First-principles data

MgTe (F-43m) (+1.6% uniaxial strain along [001]) was studied in HSE, where its computed smallest direct gap equals 3.213 eV. When unstrained MgTe (zincblende, F-43m) is measured, the band gap is 3.4 eV (direct, low temperature).
Within r²SCAN, M'-yttrium tantalate (-1% biaxial strain in the (100) plane) is found to have a computed smallest direct gap of 4.984 eV. When unstrained YTaO4 (C2/c) is measured, the band gap is 5.0 eV (transmittance).
Within HSE, BrH4ILi2O2 (Pmm2) is found to have a computed smallest direct gap of 4.941 eV.
Hg2O2PbS2Sr (P3m1) was studied in HSE03, where its computed smallest direct gap equals 1.875 eV.
AcKSe2 (R-3m) (-3% biaxial strain in the (0001) plane) was studied in HSE, where its computed smallest direct gap equals 3.378 eV.
O8Sb2Sr3 (R-3m) was studied in HSE, where its computed smallest direct gap equals 4.514 eV.
Within optB88-vdW, perovskite KZnF3 (Pm-3m) (at 10 GPa) is found to have a computed smallest direct gap of 6.331 eV.
CdCu2GeSe2Te2 (C2) was studied in r²SCAN, where its computed smallest direct gap equals 0.155 eV.
Within HSE, Nb2O2IBr3 (P1) is found to have a computed smallest direct gap of 1.920 eV.
Within HSE, Hg2S2Se2Ti (Fmm2) is found to have a computed smallest direct gap of 1.874 eV and a harmonic mean of the directional hole effective masses of 0.658 m₀.
H6Rb3Rh (Fm-3m) was studied in GGA-PBEsol, where its computed smallest direct gap equals 2.981 eV.
Within HSE, MgBiO3 (R-3) (+2% biaxial strain in the (10-10) plane) is found to have a computed smallest direct gap of 2.135 eV, an E(ε) − E(0) of 8.410 meV/atom and an average in-plane stress (tensile positive) of 4.973 GPa.